DFT results

formula; symmetry; system; experiment; method; remark; result
CaWO3; R-3c; -; -; DFT-r2SCAN; -; formation energy -2.51 eV per atom
SnTlScBr6; P312, No. 149; +0.75% [1-100] uniaxial strain; -; DFT-PBEsol; -; volume 34.9 Å³ per atom
KNa2TlBrCl3; Pm; -3% biaxial strain in the (001) plane; -; DFT-PBEsol; without LO-TO splitting; highest zone-center phonon 184 cm⁻¹
AuLuSSe; R-3m, No. 166; -; -; DFT-r2SCAN; -; formation energy -1.20 eV per atom
Ti3In; I4/mmm; -; -; DFT-HSE06; -; calculated band gap 0.00 eV
AlAgSe2; P3m1, No. 156; biaxial ε∥ = -1%, (0001) plane; unstrained AlAgSe2 (chalcopyrite, I-42d): density 5.07 g/cm³ (X-ray); DFT-r2SCAN; -; "lattice constant a 3.683 Å; lattice constant c 7.172 Å; density 5.772 g/cm³; mean distance to the nearest neighbour 2.538 Å; shortest distance from Ag to its first shell of neighbours 2.536 Å; longest distance from Ag to its first shell of neighbours 2.791 Å"
MoSr2H2; Fmmm, No. 69; -; -; DFT-PBEsol; -; magnetic moment 0.79 μB per atom
Al5Ag; Pmmm, No. 47; -; -; DFT-PBEsol; -; phonon-limited resistivity at 300 K 5.6 μΩ cm
CsGaSe2; C2/c; -; -; DFT-PBEsol; -; "lowest optical phonon at the zone centre (negative if imaginary) 24.79 cm⁻¹; mean electronic relative permittivity 4.584; long-wavelength refractive index (mean over directions) 2.141"
orthorhombic SnAg3; -; ε = +1.5% along [010], all other strain components zero; -; PET-MAD-S 1.6 (machine-learned potential); without LO-TO splitting; highest zone-center phonon 146 cm⁻¹
Al2ZnSe4; I-42m, No. 121; -; -; DFT (LDA); -; formation energy -0.81 eV per atom
Al2In4AsSb5; P3m1, No. 156; biaxial ε∥ = +2%, (0001) plane; -; HISS; -; calculated band gap 0.52 eV
Al2MgO4 spinel; -; biaxial ε∥ = -0.8%, (111) plane; unstrained Al2MgO4 (Fd-3m): volume 9.42 Å³/atom (diffraction); DFT-r2SCAN; -; volume 9.3 Å³ per atom
BiSn2Ca; P4/mmm, No. 123; -; -; DFT-HSE06; -; bulk modulus 46 GPa
VTl3Se4; I-43m, No. 217; -; -; DFT-HSE06; -; "lattice constant a 7.871 Å; density 6.673 g/cm³; mean distance to the nearest neighbour 2.621 Å"
TiHf3SSe7; P3m1; -; -; DFT (LDA); -; density of states within about 0.4 eV of the Fermi level 0.234 states/eV per atom
GaInAu2Te4; I-42m, No. 121; -; -; HISS; -; volume 31.1 Å³ per atom
Hf2Sc3LuC4; C2, No. 5; -; -; DFT-r2SCAN; -; "density 7.566 g/cm³; mean distance to the nearest neighbour 2.299 Å; lattice constant a 5.760 Å; lattice constant b 10.07 Å; lattice constant c 5.760 Å; β of the conventional cell 110.1 °"
InGaAl2Sb2As2; Cm; +1.2% uniaxial strain along [010]; -; DFT-PBEsol; -; lowest optical phonon at the zone centre (negative if imaginary) 35.69 cm⁻¹
AlCuAg; Cc, No. 9; -; -; DFT-HSE06; doubtful: it includes the strain energy of another functional's geometry; formation energy -0.09 eV per atom
WMoSrBaO8; I-4m2, No. 119; -; -; PET-MAD-S 1.6 (machine-learned potential); -; "elastic constant C44 17.44 GPa; highest zone-centre vibration of the computed cell 929.0 cm⁻¹; energy of mixing from BaSrMo2O8 and BaSrW2O8 in the I-4m2 structure -0.088 meV/atom; Poisson's ratio (Hill average) 0.342; longitudinal speed of sound in a polycrystal 4.336 km/s; transverse speed of sound in a polycrystal 2.125 km/s"
Li2NaSb; Fm-3m, No. 225; -; -; DFT-r2SCAN; -; formation energy -0.71 eV per atom
Bi2BaO6; P-31m, No. 162; -; a = 5.575, c = 5.738 Å (synchrotron powder XRD); DFT-HSE06; -; "lattice constant a 5.576 Å; lattice constant c 5.786 Å; density 6.941 g/cm³; mean distance to the nearest neighbour 2.168 Å; mean distance from O to its 2 nearest neighbours 2.097 Å"
Sn8Ru3Co; P422, No. 89; -; -; DFT-HSE06; -; calculated band gap 0.00 eV
InTaZr2; P4/mmm, No. 123; -; -; DFT-PBEsol; -; "resistivity times mean free path, ρλ (mean over directions) 10.73 10⁻¹⁶ Ω m²; resistivity times mean free path, ρλ (in the basal plane) 8.478 10⁻¹⁶ Ω m²; resistivity times mean free path, ρλ (along c) 22.89 10⁻¹⁶ Ω m²; Poisson's ratio (Hill average) 0.335; longitudinal speed of sound in a polycrystal 4.306 km/s; transverse speed of sound in a polycrystal 2.146 km/s"
In5N2AsSb2; R3m, No. 160; -; -; DFT-r2SCAN; -; lowest optical phonon at the zone centre (negative if imaginary) 22.67 cm⁻¹
wurtzite ZnS; P6_3mc, No. 186; +4.5% shear deformation between [1-100] and [0001]; unstrained ZnS (2H, P63mc): band gap 3.91 eV (2 K, gap at Gamma); DFT-PBEsol; -; calculated smallest direct gap 2.087 eV
CsAg2F3; Immm; -; -; DFT-PBEsol; doubtful; hole mass (harmonic mean over directions) 1.920 m_e
Al2NP; Pmc2_1, No. 26; -; -; DFT-r2SCAN; -; "lattice constant a 3.467 Å; lattice constant b 6.040 Å; lattice constant c 5.618 Å; density 2.793 g/cm³; mean distance to the nearest neighbour 2.025 Å; shortest distance from Al to its first shell of neighbours 1.910 Å"
NiVZrHf; P4mm, No. 99; -; -; DFT-PBEsol; -; calculated band gap 0.00 eV
ZnAg2Au; I4/mmm, No. 139; -; -; PET-OMAD-S (machine-learned potential); -; "elastic constant C44 36.93 GPa; Poisson's ratio (Hill average) 0.412"
ordered Pd2Si0.5Ge0.5; Imma, No. 74; -; -; DFT-PBEsol; -; lowest optical phonon at the zone centre (negative if imaginary) 34.30 cm⁻¹